DFT results

ZnAgP [F-43m, #216] | AM05 | electronic DOS in a window of about ±0.2 eV centered on the Fermi energy: 0.088 states/eV per atom
antifluorite lithium selenide, [111] axis strained by +2%, remaining dimensions unchanged | HSE06@PBE | theoretical minimum vertical band gap: 4.274 eV
Li2O [Fm-3m] | PBEsol | average volume per atom: 8.0 A^3/atom; vs measured: volume 8.26 Å³/atom (diffraction)
HgMg<sub>2</sub>SSe<sub>2</sub> [I-4m2, #119] | PET-OMat-S (machine-learned potential) (remark: doubtful) | average κ<sub>L</sub> at room temperature: 1.827 W/m·K | in-plane (⊥ c) lattice thermal conductivity at room temperature: 2.298 W/m·K | orientation-averaged phonon thermal conductivity at room temperature for isotopically pure material: 1.865 W/m·K
gallium(III) arsenide (GaAs), 3 GPa | PBE0 | theoretical minimum vertical band gap: 2.270 eV; vs measured: GaAs (sphalerite, F-43m) at ambient pressure: band gap 1.42 eV (298 K)
niobium metal (Nb) | r2SCAN | average volume per atom: 18.0 A^3/atom; vs measured: volume 18.07 Å³/atom (diffraction)
AlWN<sub>2</sub> [P3m1, #156] | PET-OMAD-S (machine-learned potential) | ΔH<sub>f</sub>: -0.77 eV per atom
beta-silicon carbide, under uniaxial strain of +1.2% in the [110] direction | PBEsol | average volume per atom: 10.5 A^3/atom; vs measured: unstrained SiC (F-43m): volume 10.35 Å³/atom (diffraction)
cadmium telluride (CdTe) | PBEsol | length of lattice vector a: 6.492 Å | calculated density: 5.826 g/cc | mean nearest-neighbour distance: 2.811 Å | min. Cd–1NN distance: 2.811 Å | longest Cd bond length in the first coordination shell: 2.811 Å; vs measured: a = 6.48 Å (zincblende, 300 K), density 5.8 g/cm³ (approximate, rounded value)
Al<sub>2</sub>Ni [P-3m1, #164] | PET-OMat-S (machine-learned potential) | ΔH<sub>f</sub>: -0.32 eV per atom
HfWN2 [P-6m2] | LDA (remark: without LO-TO splitting) | highest Γ-point phonon frequency: 606 cm⁻¹
In2GaAlN4 [P-42m] | PBEsol | average volume per atom: 13.0 A^3/atom
Mo<sub>2</sub>TiCN<sub>2</sub> [P-6m2, #187] | PBE | ΔH<sub>f</sub>: -0.77 eV per atom
Au<sub>2</sub>SrSi<sub>2</sub> [I4/mmm, #139] | PET-OMAD-S (machine-learned potential) | VRH shear modulus G: 43.33 GPa | Young's modulus (Voigt–Reuss–Hill average): 112.5 GPa | elastic tensor component C<sub>11</sub>: 149.7 GPa | elastic tensor component C<sub>12</sub>: 45.72 GPa | elastic tensor component C<sub>13</sub>: 73.90 GPa | elastic tensor component C<sub>33</sub>: 156.5 GPa
gamma titanium aluminide | PET-OMat-S (machine-learned potential) | average volume per atom: 16.2 A^3/atom
NbTiCN [Pmm2, #25] | MACE-MPA-0 (machine-learned potential) | ΔH<sub>f</sub>: -0.69 eV per atom
SnCo [Pm-3m, #221] | LDA | average volume per atom: 14.5 A^3/atom
zinc silicon nitride (ZnSiN<sub>2</sub>) [R3m, #160], under biaxial strain of +1.5% in the (0001) plane | PBE+D3(BJ) | hole effective mass m<sub>h</sub>* harmonically averaged over directions: 0.525 m_e | VRH shear modulus G: 88.15 GPa | Young's modulus (Voigt–Reuss–Hill average): 224.1 GPa | elastic tensor component C<sub>11</sub>: 299.5 GPa | elastic tensor component C<sub>12</sub>: 102.0 GPa
sodium yttrium sulfide (NaYS<sub>2</sub>) [R-3m, #166], 2 GPa | LDA | average volume per atom: 20.5 A^3/atom; vs measured: NaYS2 (R-3m) at ambient pressure: volume 22.49 Å³/atom (302 K, diffraction)
ordered BaTe<sub>0.25</sub>S<sub>0.75</sub> [Pm-3m, #221] | PBE | ΔH<sub>f</sub>: -1.96 eV per atom
B<sub>2</sub>NP [P-4m2, #115] | PBEsol (remark: doubtful: the gap is so narrow that the bands may be inverted) | electron effective mass m*: 0.23 m_e
TlLiSe<sub>2</sub> [I-42d, #122] | PBEsol | average volume per atom: 26.8 A^3/atom
Cs2AgSbCl6 double perovskite [Fm-3m], +1.2% biaxial strain in the (111) plane | HSE06@PBE | theoretical bandgap energy: 2.27 eV
cubic barium fluoride [Fm-3m, #225], ε<sub>biax</sub> = -3% in the (111) plane, all other strains zero | RPBE | strain-induced change in total energy: 14.94 meV atom⁻¹ | ⟨σ<sub>∥</sub>⟩ (tension positive): -4.144 GPa
GaAlAs2 [P3m1] | HSE06 | theoretical bandgap energy: 1.58 eV
Mo [Im-3m], +3% shear strain between [001] and [110] | PET-OMat-S (machine-learned potential) | strain-induced change in total energy: 4.116 meV atom⁻¹ | τ<sub>shear</sub>: 2.801 GPa
hexagonal hafnium diboride | WC | electronic DOS in a window of about ±0.4 eV centered on the Fermi energy: 0.088 states/eV per atom
HfSiS [P4/nmm] | PET-OMAD-S (machine-learned potential) | VRH shear modulus G: 86.94 GPa | Young's modulus (Voigt–Reuss–Hill average): 215.1 GPa | elastic tensor component C<sub>11</sub>: 243.3 GPa | elastic tensor component C<sub>12</sub>: 96.69 GPa | elastic tensor component C<sub>13</sub>: 78.58 GPa | elastic tensor component C<sub>33</sub>: 234.9 GPa
germanium (Ge), under biaxial strain of -1.5% in the (001) plane | Tersoff (force field) | average volume per atom: 22.2 A^3/atom; vs measured: unstrained Ge (Fd-3m): volume 22.64 Å³/atom (298 K, diffraction)
VTiC<sub>2</sub> [P-4m2, #115] | PBEsol | elastic tensor component C<sub>13</sub>: 161.7 GPa | elastic tensor component C<sub>33</sub>: 271.4 GPa | elastic tensor component C<sub>44</sub>: 66.18 GPa | Poisson's ratio (Voigt–Reuss–Hill average): 0.359 | v<sub>L</sub> (polycrystal): 8.091 km/s | transverse elastic wave velocity in the polycrystal: 3.797 km/s
osmium monosilicide (OsSi) [Pm-3m, #221] | PET-OMAD-S (machine-learned potential) | bulk modulus B<sub>0</sub>: 286 GPa
thallium bismuth telluride (TlBiTe<sub>2</sub>) [R-3m, #166] | PBEsol | ΔH<sub>f</sub>: -0.27 eV per atom